PrTeI (Pmmn) / the study of doping limits (r2SCAN+rVV10, against HSE06's band edges) / p-type Fermi-level pinning energy above the valence-band maximum: 0.80 eV
Cd3Ga2Te6 (C2), (100) surface / r2SCAN+rVV10 / surface energy σ: 0.43 J m-2
NbMo4Si3 (I4/mcm), (211) surface / DFT-r2SCAN / surface energy σ: 2.38 J m-2
Ca3AuN (Pnma), neutral nitrogen-site vacancy, at the N-rich extreme / DFT-r2SCAN / defect formation enthalpy ΔH_f: 2.13 eV
CaIrZn3 (Pnma) / DFT-r2SCAN / D_calc: 7.43 g/cm^3 / energy relative to competing phases: 66 meV atom⁻¹ / atomization energy per atom: 3.05 eV per atom / DOS at E_F: 0.38 per eV per atom
(1-11)-oriented Zn15PbGe16As8P24 surface (P1) / DFT-r2SCAN / surface energy σ: 0.82 J m-2
Sr4Al6O12Te (I-43m) / DFT-r2SCAN / volume: 18.0 A^3/atom
SrPt5 (P6/mmm), (11-20) surface / DFT-r2SCAN / electron work function: 4.44 eV
CaMgSb (P4/nmm) / r2SCAN+rVV10 / D_calc: 3.87 g/cm^3 / energy relative to competing phases: 169 meV atom⁻¹ / atomization energy per atom: 2.99 eV per atom / DOS at E_F: 0.42 per eV per atom
(301)-oriented Nd3Te2 surface (Pnma) / DFT-r2SCAN / surface energy σ: 0.76 J m-2
(101)-oriented Hg2BeTe3 surface (Cc) / r2SCAN+rVV10 / VBM depth below vacuum (semi-local functional): 5.13 eV / χ (semilocal DFT): 4.38 eV
Ta2W5 (R-3m) / DFT-r2SCAN / ΔE for the lowest-energy site swap of two unlike atoms: 0.00 eV
(010)-oriented eta2-CuAl surface (C2/m) / r2SCAN+rVV10 / electron work function: 4.79 eV
Tl2Te3 (C2/c) / DFT-r2SCAN / volume: 34.8 A^3/atom; vs measured: Tl2Te3 (Cc): volume = 32.91 Å³/atom (diffraction)
trigonal Te, interstitial carbon / the study of a defect (r2SCAN+rVV10, against HSE06's band edges) / mid-gap defect formation energy in the most favourable chemical-potential limit: 4.28 eV / midgap interstitial formation energy E_form relative to the elemental phase: 4.28 eV
(010)-oriented GeSe surface (Cmcm) / band alignment in G0W0 (on r2SCAN's bands) (remark: the crystal distorts in a learned potential) / E_vac − E_VBM at the G0W0 level: 4.94 eV / E_vac − E_CBM (G0W0, most stable face): 4.20 eV; vs measured: GeSe (Pnma): electron affinity = 4.27 eV (ionisation energy less the band gap); GeSe (orthorhombic (GeS-type, Pnma)): ionisation energy = 5.47 eV (photoemission)
Cu2Al2TeS3 (C2) / DFT-HSE06 / calculated smallest direct gap: 2.44 eV / calculated E_g^SOC: 2.40 eV / D_calc: 4.06 g/cm^3 / energy relative to competing phases: 43 meV atom⁻¹
MgMnTi2O6 (R3), neutral titanium-site vacancy, at the Ti-rich extreme / r2SCAN+U / defect formation enthalpy ΔH_f: 9.58 eV
(001)-oriented Ag3AsS4 surface (I-42m) / DFT-r2SCAN / surface energy σ: 0.26 J m-2
(110)-oriented chalcopyrite MgSiN2 surface / DFT-r2SCAN / surface energy σ: 2.26 J m-2
Cu11Mn13O32 (C2/m) / r2SCAN+U / largest atom-resolved magnetic moment: 3.42 μB / μ_0M: 0.77 T / absolute value of the spin polarization at E_F: 100 % / energetic preference for ferromagnetism over the lowest-lying alternative ordering: -20 meV per magnetic atom
(10-14)-oriented NaCeS2 surface (R-3m) / DFT-r2SCAN / surface energy σ: 0.57 J m-2
La3SnO6 (R3) / DFT-r2SCAN / net magnetization: 0.00 Bohr magnetons per atom
(010)-oriented Th3RuTe2 surface (Cmcm) / r2SCAN+rVV10 / surface energy σ: 0.85 J m-2